Simulation summary

SrBi2O4, freestanding sheet, strained -0.75% along both in-plane axes | DFT (PBE) | E_vac − E_CBM: 1.94 eV
rhombohedral Gd2SeP (No. 166), under biaxial strain of +1% in the (0001) plane | PET-OMat-S (machine-learned potential) | mean atomic volume: 24.6 Å3/atom
ε-InSe (P-6m2), -0.8% biaxial strain in the (0001) plane | DFT-LDA (remark: without LO-TO splitting) | highest optical phonon frequency at Γ: 234 cm^-1 [lab value: unstrained InSe (P-6m2): highest zone-centre phonon = 226 cm⁻¹ (Raman scattering)]
monoclinic Mn2IrPd (No. 12), under biaxial strain of -1% in the (001) plane | MACE-MPA-0 (machine-learned potential) | mean atomic volume: 14.4 Å3/atom